DFT results

- Fe(0001) in R-3m, #166, thickness t = 19.3 Å: AM05 computed band gap 0.00 eV [measured: bulk Fe (Im-3m): band gap 0 eV (a metal, no gap)]
- CdP2Si in I-42d, #122, Mn substitutional on Cd (Mn_Cd), substitution level 1/10: HSE computed largest E_g near the Fermi energy 1.899 eV, computed energy gap between occupied and unoccupied states 1.899 eV, net μ_spin per cell 5 μ_B, highest spin magnetic moment among all atomic sites 4.435 μ_B [measured: undoped CdP2Si (I-42d): band gap 2.2 eV]
- Mg3PtSi2Y3 in P31m, #157, Zn substitutional on Si (Zn_Si), substitution level 1/12: DFT-LDA density of states within about 0.4 eV of the Fermi energy 0.451 states/eV per atom
- AlAs2Hf6(10-10) in P-62m, #189, thickness t = 6.3 Å: GGA-PBEsol density of states within about 0.2 eV of the Fermi energy 1.263 states/eV per atom
- AlGa2 in P4/mmm, #123: GGA-PBEsol density of states within about 0.4 eV of the Fermi energy 0.389 states/eV per atom
- Ni2PbSn3Zn in Cm, #8: r²SCAN mean atomic volume 20.1 A^3/atom
- Ba2N2Ni(0 0 1) in I4/mmm, #139, thickness t = 12.6 Å: r2SCAN+rVV10 magnetic moment per atom 0.40 μB/atom
- Al7P3AsSb3 in R3m, N substituting for P (site 2 of 3), 1 in 9: r²SCAN computed energy gap between occupied and unoccupied states 0.000 eV
- Mg3Zr4(0001) in P6_3/m, #176, thickness t = 9.9 Å: mBEEF density of states within about 0.2 eV of the Fermi energy 1.049 states/eV per atom
- w-InN, Fe substitutional on In (Fe_In), substitution level 1/18: WC net μ_spin per cell 4.926 μ_B, highest spin magnetic moment among all atomic sites 3.731 μ_B
- Li2Mo2O10U in P-1, #2: MS0 computed largest E_g near the Fermi energy 2.769 eV, computed energy gap between occupied and unoccupied states 2.769 eV
- Al4PdSi(1 1 0) in I4_1/amd, #141, thickness t = 10.5 Å: HSE (remark: doubtful) density of states within about 0.2 eV of the Fermi energy 0.277 states/eV per atom
- Ni4PdSc5 in P4/mmm, #123: AM05 density of states within about 0.2 eV of the Fermi energy 0.680 states/eV per atom
- GeLaTa(1 0 0) in P4/nmm, #129, thickness t = 4.0 Å: optB88-vdW computed band gap 0.00 eV
- Ti2TaZn6 in P6/mmm, (10-10) surface, 6.3 Å film: HSE (remark: doubtful: it includes the strain energy of another functional's geometry) specific surface energy 1.68 J/m²
- ordered BeZn0.5Hg0.5S2 in Pm, #6: HSE (remark: doubtful: it includes the strain energy of another functional's geometry) E_mix (ref. BeZnS2 and BeHgS2, both Pmn21) 7.160 meV per atom
- ordered AgInSe0.5Te1.5 in C2, #5: r2SCANh computed band gap 0.96 eV
- C2Hf4SbTe in P-6m2, #187, Si substitutional on Sb (Si_Sb), substitution level 1/4: rMS-RPBEl (remark: doubtful: it includes the strain energy of another functional's geometry) substitution energy E_sub 0.37 eV
- PtCu3 in Pm-3m, Li substituting for Pt, 1 in 8: DFT-LDA density of states within about 0.4 eV of the Fermi energy 0.387 states/eV per atom
- Ir3Ru(1 1 1) in Pm-3m, #221, thickness t = 6.6 Å: DFT-LDA density of states within about 0.2 eV of the Fermi energy 1.296 states/eV per atom
- CoGa2(0 1 0) in Cmcm, #63, thickness t = 12.6 Å: HSE workfunction 3.86 eV
- ordered Mg0.5Cd0.5S0.5Te0.5(11-20) in R3m, #160, thickness t = 10.8 Å: GGA-PBEsol specific surface energy 0.30 J/m²
- ordered Sn0.8Ge0.2SSe in Cm, #8, sheet, 2 monolayers: DFT-LDA (remark: doubtful) E_vac − E_VBM 6.44 eV
- wolframite NiO4W, Pd substitutional on Ni (Pd_Ni), dopant: Pd, 12.5%: r2SCAN+rVV10 (remark: not the ground state) net μ_spin per cell 12 μ_B, highest spin magnetic moment among all atomic sites 1.671 μ_B